First-principles data

| compound | symmetry | system | method | remark | result | observed |
|---|---|---|---|---|---|---|
| Cr3Mn3Zn2C2 | P-4m2 | -0.75% biaxial strain in the (110) plane | GGA-PBE | - | magnetic moment per atom 1.1 Bohr magnetons per atom | - |
| tetragonal ScY2AlN4 | P-42m, tetragonal | - | GGA-PBE | - | harmonic mean of the directional hole effective masses 1.251 m_0; Hill shear modulus 37.25 GPa; E_Hill 102.0 GPa; elastic stiffness coefficient c11 171.6 GPa; elastic stiffness coefficient c12 108.8 GPa | - |
| trigonal MgCd5S6 | P31m, trigonal | [0001] axis strained by +3%, remaining dimensions unchanged | GLLB-SC | - | harmonic mean of the directional hole effective masses 0.550 m_0 | - |
| PbSiGe2 | P3m1 | - | GGA-PBEsol | - | lowest optical phonon frequency at Γ (imaginary shown as negative) 27.76 1/cm | - |
| monoclinic HfSiC2 | Pm, monoclinic | - | LDA | - | mean distance between the hafnium site and the 4 closest atoms 2.178 Å | - |
| Eu2Ir3Ga9 | Cmcm | - | PBE+U | - | largest atomic spin magnetic moment 6.700 Bohr magnetons | - |
| cubic PbSn | Pm-3m, cubic | - | r2SCAN+rVV10 | - | DOS near EF (about ±0.2 eV) 0.575 states/eV per atom | - |
| tetragonal aluminum phosphate | I-4, tetragonal | +1.2% [110] uniaxial strain | MACE-MPA-0 (machine-learned potential) | - | lowest optical phonon frequency at Γ (imaginary shown as negative) 100.7 1/cm | - |
| tetragonal CuNi3Al4 | P4/mmm, tetragonal | - | SevenNet-0 (machine-learned potential) | - | elastic stiffness coefficient c44 38.28 GPa | - |
| orthorhombic TaNbAsP | Pmm2, orthorhombic | - | r²SCAN | doubtful | DOS near EF (about ±0.2 eV) 0.094 states/eV per atom | - |
| tetragonal Sn2CO2 | I-4m2, tetragonal | P = 3 GPa | HSE06@PBE | - | calculated energy band gap 1.5 eV | - |
| tetragonal In4Te2SeS | I-4m2, tetragonal | (001)-plane biaxial strain: +3% | GGA-PBEsol | - | strain perpendicular to the (001) plane -1.877 % | - |
| tetragonal PbBi2Te4 | I-4m2, tetragonal | - | SCAN | doubtful: it includes the strain energy of another functional's geometry | ΔHf -0.1 eV/atom | PbBi2Te4 (R-3m): formation enthalpy = -168.5 kJ/mol (298 K) |
| 3R-MoS2 | R3m | - | GLLB-SC | - | electron effective mass 0.62 m_0 | MoS2 (P63/mmc): electron mass = 0.85 m_e (approximate, electron-doped surface layer, density of order 1e13 cm-2, ARPES) |
| β-silicon nitride | - | P = 4 GPa | GGA-PBE | - | volume 10 Å³/atom | Si3N4 (P63/m) at ambient pressure: volume = 10.39 Å³/atom (200 K, diffraction) |
| monoclinic PtPdGeSi | P2_1/m, monoclinic | (100)-plane biaxial strain: -0.5% | TPSS | - | volume 16 Å³/atom | - |
| monoclinic Si3C2Ge | Cm, monoclinic | (001)-plane biaxial strain: -0.75% | GFN1-xTB (tight binding) | - | volume 14 Å³/atom | - |
| wurtzite zinc selenide | - | - | RPBE+D3 | - | volume 23 Å³/atom | volume = 22.39 Å³/atom (diffraction) |
| Ca2MgPdCu | Imm2 | - | GGA-PBE | - | ΔHf -0.4 eV/atom | - |
| InBr | Cmcm | +1% uniaxial strain along [100] | rev-vdW-DF2 | - | calculated Eg (direct) 1.248 eV | unstrained InBr (Cmcm): smallest direct gap = 2.33 eV (2 K, polarised reflection) |
| Sb2AsPO10 | C2 | -1.5% uniaxial strain along [001] | GGA-PBE | - | volume 13 Å³/atom | - |
| monoclinic Pt2Pd2GeSi3 | Pm, monoclinic | - | PET-OMAD-S (machine-learned potential) | - | lowest optical phonon frequency at Γ (imaginary shown as negative) 61.95 1/cm | - |
| K2AgFeH6 | P4/mmm | - | PET-OMat-S (machine-learned potential) | - | ΔHf 0.0 eV/atom | - |
| Al4NbRu5 | P4/m | - | GGA-PBEsol | - | volume 14 Å³/atom | - |